Simulation summary

- (100) Ga3PAsSb surface (No. 44), 10.1 Å film: LDA mean nearest-neighbour (NN) spacing 2.411 Å, film thickness measured between the outermost atomic centers 8.899 Å, shortest interatomic distance 2.310 Å
- hcp Zn (P63/mmc): r2SCAN N(E) within ~0.4 eV of EF 0.173 states/eV per atom
- SrCa3Pb12 (No. 229), neutral Pb vacancy, 32-atom cell: PBE mean outward relaxation of the nearest neighbours around the defect -0.038 Å, largest displacement of a host atom 0.083 Å
- SiGe (R-3m), (0001) surface, 19.4 Å film, hydrogen-capped: PBE0@PBE computed minimum direct band gap 2.184 eV
- (11-20) TiRh surface (No. 187), 5.7 Å film: PBEsol N(E) within ~0.2 eV of EF 1.051 states/eV per atom
- baddeleyite (ZrO2): PET-OMat-S (machine-learned potential) mean atomic volume 12.0 Å³ per atom; vs experiment: volume 11.88 Å³/atom (diffraction)
- Ag2CuAl2 (No. 12): PBE cell parameter a 8.832 Å, unit cell dimension b 3.861 Å, lattice parameter c 6.362 Å, theoretical density 7.073 g/cm3, mean nearest-neighbour (NN) spacing 2.739 Å, angle between the a and c axes of the conventional cell 133.8 deg
- CdSn3O4, Ag at the Sn position (site 2 of 2) in a sheet, 8.33% Ag: PBE distance between the outermost atomic planes 2.369 Å, average distance from the impurity site to the 4 nearest atoms 2.526 Å, relative variation of the area per atom 0.923 %
- (001) rock-salt SnSe surface, 6.0 Å film: PBEsol CBM depth below vacuum 3.57 eV; vs experiment: SnSe (orthorhombic (GeS-type, Pnma)): electron affinity 4.03 eV ((100) face, photoemission plus optical absorption)
- BaSrCd2 (No. 225): LDA mean atomic volume 32.0 Å³ per atom
- Cd2SSe (No. 166), Te at the Se position, 1 in 7: PBE N(E) within ~0.4 eV of EF 0.138 states/eV per atom
- MgSiO3, (001)-oriented film, about 7 Å thick, with S for the outermost O: WC CBM depth below vacuum 4.33 eV
- HfW3O8 (No. 1): SevenNet-0 (machine-learned potential) (remark: doubtful: it relaxed to a cell whose proportions differ from the given one's by over 8%) Debye temperature from elastic constants 316.9 K
- Li3Ag (No. 225): WC computed E_gap 0.00 eV
- TiTaGe2Si2 (No. 22): PET-OMat-S (machine-learned potential) arithmetic mean of the Voigt and Reuss shear moduli 100.9 GPa, Young's modulus (Voigt–Reuss–Hill average) 246.3 GPa, ν_VRH 0.221, longitudinal wave velocity of the polycrystalline aggregate 6.023 km/s, isotropic aggregate VS 3.606 km/s, Debye temperature from elastic constants 478.0 K
- TaNbW5Mo (No. 160), neutral W vacancy (next to 1 Mo, 1 Nb, 3 Ta and 9 W), 32-atom cell: optB88-vdW N(E) within ~0.4 eV of EF 0.565 states/eV per atom
- Al4TeSeS2 (No. 156), P at the S position (site 1 of 2), 1 in 8: PBE+D3(BJ) (remark: doubtful) total spin magnetic moment of the cell 0.313 μB, highest spin moment of any atom 0.058 μB
- (11-20) NbGeCSi surface (No. 156), 7.3 Å film: PBE electron work function 3.73 eV
- CrVO4-type FeVO4: PET-OMat-S (machine-learned potential) (remark: not the ground state) mean atomic volume 12.4 Å³ per atom; vs experiment: volume 11.86 Å³/atom (diffraction)
- (11-20) RuIr surface (No. 166), 4.0 Å film: rev-vdW-DF2 N(E) within ~0.2 eV of EF 1.119 states/eV per atom
- ZrTi2N3 (No. 71): PET-OMAD-S (machine-learned potential) bulk modulus K 258 GPa
- HfW5N6 (P-31m), neutral W vacancy (site 1 of 3), 36-atom cell, from the pure elements: PET-OMAD-S (machine-learned potential) defect formation enthalpy ΔHf -0.12 eV
- stishovite (SiO2) (No. 136), Nb at the Si position, 1 in 8: LDA (remark: doubtful) energy of substitution 2.85 eV
- Zr4PtZn, (100) film, about 11 Å thick ({001} on the underlying tetragonal axes), with Hf for the outermost Zr: WC N(E) within ~0.2 eV of EF 1.194 states/eV per atom